Calculated properties

NaIrTe2 (space group P6_3/mmc, No. 194), biaxially strained by -0.75% in the (0001) plane / MS1 / atomic volume: 25.6 Å^3/atom
Ba2HfS4 (space group I4/mmm, No. 139) / PET-OMat-S (machine-learned potential) / atomic volume: 27.9 Å^3/atom
Sr2Hf3O8 (space group C2/m, No. 12), pressure: 3 GPa / DFT-PBEsol / atomic volume: 14.6 Å^3/atom
MgLaPdSi2 (space group I-4m2, No. 119) / DFT (LDA) / atomic volume: 18.4 Å^3/atom
Nb10FeCo (space group I4/mmm, No. 139) / hybrid DFT (HSE06) / atomic volume: 17.0 Å^3/atom
CoFeO3 (space group R3c) / SevenNet-0 (machine-learned potential) / atomic volume: 10.0 Å^3/atom
ZnCdO2 (space group P4/mmm, No. 123) / DFT (r2SCAN) / atomic volume: 11.6 Å^3/atom
Au2HgCl2Br2 (space group C2, No. 5) / DFT-PBEsol / atomic volume: 28.4 Å^3/atom
LaPdAl (space group P-6m2, No. 187) / optB88-vdW / atomic volume: 23.6 Å^3/atom
rocksalt yttrium arsenide / vdW-DF-C09 / atomic volume: 23.9 Å^3/atom; vs measured: volume 24.21 Å³/atom (diffraction)
ScRhS (space group F-43m, No. 216) / DFT (LDA) / atomic volume: 16.3 Å^3/atom
Sn4AsIBr4 (space group Cm, No. 8) / DFT (r2SCAN) / atomic volume: 35.0 Å^3/atom
L10 CoPt (space group P4/mmm), +1.2% uniaxial strain along [110] / BEEF-vdW / atomic volume: 13.8 Å^3/atom; vs measured: unstrained CoPt (P4/mmm): volume 13.34 Å³/atom (diffraction)
Pb4SnSTe4 (space group R-3m) / r2SCAN+rVV10 / atomic volume: 32.0 Å^3/atom
ScIn2AuO6 (space group P-1, No. 2) / DFT-PBEsol / atomic volume: 12.1 Å^3/atom
Mg2Rh4AlSi (space group P4/mmm, No. 123) / MACE-MPA-0 (machine-learned potential) / atomic volume: 13.9 Å^3/atom